Simulation summary

KBaRhH6 [F-43m, cubic]
functional: evGW0
computed band gap: 5.16 eV

LiWO2(AsO4) [Pna21]
functional: DFT-HSE06
computed band gap: 4.71 eV

Sc3RhO6 [R-3]
functional: DD-r²SCANH with spin-orbit coupling
computed band gap: 4.37 eV

Sr2CaP2 [Cmc21]
functional: DD-RSH-CAM with spin-orbit coupling
computed band gap: 2.43 eV

CdRh2O4 [Fd-3m]
functional: DFT-HSE06
computed band gap: 2.77 eV

YFe2Al [R-3m, rhombohedral]
functional: DFT-r2SCAN
computed band gap: 0.00 eV

CdInSbTe [Pmm2, orthorhombic]
functional: r²SCAN+rVV10
computed band gap: 0.32 eV

Sc2MoO6 [P42/mnm]
functional: DFT-HSE06
computed band gap: 3.08 eV

HgCd5O6 [C2/m, monoclinic]
functional: r²SCANh
computed band gap: 0.20 eV

LiLa(CO3)2 [C2/c]
functional: G0W0 with spin-orbit coupling
computed band gap: 8.60 eV

La2MnN3 [P1]
functional: DFT-r2SCAN
computed band gap: 0.00 eV

CaPd2Pt3 [P6/mmm, hexagonal]
functional: DFT-r2SCAN
computed band gap: 0.00 eV

Sr6Y2Al4O15 [C2, monoclinic]
functional: DFT-HSE06
computed band gap: 5.72 eV

Cu2BeSiSe4 [I-42m, tetragonal]
functional: DD-r²SCANH with spin-orbit coupling
computed band gap: 1.73 eV

Sc2S3 [Fddd]
functional: DFT-HSE06
computed band gap: 2.00 eV
lab value: band gap 2.8 eV

Mg8Cd15SiS24 [P1, triclinic]
functional: r²SCANh
computed band gap: 1.55 eV

Ca3Ti2O7 [Cmc21]
functional: HSEsol
computed band gap: 4.07 eV
lab value: band gap 3.94 eV (single crystal, 300 K, optical absorption)

Sr24Hf5VO36 [P-1, triclinic]
functional: r²SCAN0
computed band gap: 4.28 eV

Sr8VMn15Sb16 [Cm]
functional: DFT-HSE06
computed band gap: 0.70 eV

zinc-blende GaBi [F-43m]
functional: DFT-HSE06
computed band gap: 0.00 eV

Ag16Sn7WTe16Se8 [Pm]
functional: DFT-HSE06
computed band gap: 0.48 eV

Ag2SiO3 (silver metasilicate) [P2_12_12_1, orthorhombic]
functional: r²SCANh
computed band gap: 1.85 eV

LiBa2Cu [P6_3/mmc, hexagonal]
functional: r²SCAN+rVV10
computed band gap: 0.00 eV

keatite silicon(IV) oxide
functional: r²SCAN+rVV10
computed band gap: 6.26 eV
lab value: SiO2 (phase not stated): band gap 9.0 eV (300 K)

Cu4Hg8Ga3NbS16 [I-4, tetragonal]
functional: DFT-HSE06
computed band gap: 0.28 eV

ScGa35Se36 [P3m1, trigonal]
functional: HSE06+D3
computed band gap: 1.65 eV

Ba3GeO5 [I4/mcm, tetragonal]
functional: DFT-HSE06
computed band gap: 4.60 eV

Sm2Te3 [Pnma]
functional: DFT-HSE06
remark: 4f levels left out
computed band gap: 0.45 eV
lab value: band gap 0.7 eV

ScSb15O24 [Pm]
functional: DFT-HSE06
computed band gap: 3.32 eV

Ba2La4CuPtO10 [Cmmm, orthorhombic]
functional: DFT-r2SCAN
computed band gap: 1.52 eV

SrAlSiN3 [Cc, monoclinic]
functional: DD-RSH-CAM with spin-orbit coupling
computed band gap: 5.41 eV

CeIr2B [P6_222, hexagonal]
functional: DFT-r2SCAN
computed band gap: 0.00 eV